Calculated properties

In2NP [P-3m1]; rev-vdW-DF2; density 6.717 g/cm³; mean distance to the nearest neighbour 2.505 Å; lattice constant a 3.433 Å; lattice constant c 6.653 Å; mean distance from the In site to its 3 nearest neighbours 2.414 Å
MgZn4Se5 [R3m]; PBEsol; density 4.884 g/cm³; mean distance to the nearest neighbour 2.451 Å; lattice constant a 4.024 Å; lattice constant c 49.50 Å; mean distance from the Mg site to its 4 nearest neighbours 2.531 Å
CrP [I4/mmm]; PBEsol; density 5.056 g/cm³; mean distance to the nearest neighbour 2.384 Å; lattice constant a 3.371 Å; lattice constant c 4.795 Å; mean distance from the P site to its 6 nearest neighbours 2.388 Å; vs observed: CrP (Pnma): density 5.49 g/cm³ (theoretical density)
GePb3 [P2/m]; LDA; density 10.70 g/cm³; mean distance to the nearest neighbour 2.952 Å; lattice constant a 6.632 Å; lattice constant b 4.874 Å; lattice constant c 6.866 Å; β of the conventional cell 103.8 °
cubic Ba2BiTaO6, uniaxial strain ε = -0.75% along [001]; PBE; density 7.774 g/cm³; mean distance to the nearest neighbour 2.243 Å; shortest distance from Bi to its first shell of neighbours 2.313 Å; longest distance from Bi to its first shell of neighbours 2.339 Å; mean transverse strain 0.157 %
Sn2SSe [Cm]; rev-vdW-DF2; density 5.554 g/cm³; mean distance to the nearest neighbour 2.696 Å; lattice constant a 8.767 Å; lattice constant b 8.241 Å; lattice constant c 11.54 Å; β of the conventional cell 90.13 °
high-temperature hexagonal cesium copper trichloride; PBE; density 3.566 g/cm³; mean distance to the nearest neighbour 2.701 Å; lattice constant a 7.343 Å; lattice constant c 6.038 Å; mean distance from the Cu site to its 6 nearest neighbours 2.457 Å; vs observed: a = 7.229, c = 6.149 Å (α, single crystal, 470 K, X-ray diffraction)
SrMgF4 [P4/nmm]; PBEsol; density 4.030 g/cm³; mean distance to the nearest neighbour 2.299 Å; lattice constant a 3.750 Å; lattice constant c 11.01 Å; mean distance from the Mg site to its 8 nearest neighbours 2.237 Å; vs observed: SrMgF4 (Cmcm): density 3.9 g/cm³ (X-ray density, X-ray powder diffraction)
barium peroxide (BaO2) [Fm-3m]; PBEsol; density 4.922 g/cm³; vs observed: BaO2 (tetragonal, I4/mmm): density 5.43 g/cm³
cubic Laves phase LuAl2; PBE; density 6.536 g/cm³; mean distance to the nearest neighbour 2.897 Å; lattice constant a 7.749 Å; mean distance from the Lu site to its 16 nearest neighbours 3.248 Å; vs observed: density 6.552 g/cm³ (X-ray density), a = 7.742 Å (Cu2Mg type)
V3MoO6 [R3]; r2SCAN (remark: doubtful); density 5.576 g/cm³; mean distance to the nearest neighbour 1.973 Å; lattice constant a 4.974 Å; lattice constant c 14.38 Å; mean distance from the V site to its 6 nearest neighbours 2.016 Å
BaNi2P2 [I4/mmm]; PBEsol; density 5.953 g/cm³; mean distance to the nearest neighbour 2.440 Å; lattice constant a 3.863 Å; lattice constant c 11.84 Å; mean distance from the Ni site to its 4 nearest neighbours 2.224 Å; vs observed: a = 3.947, c = 11.82 Å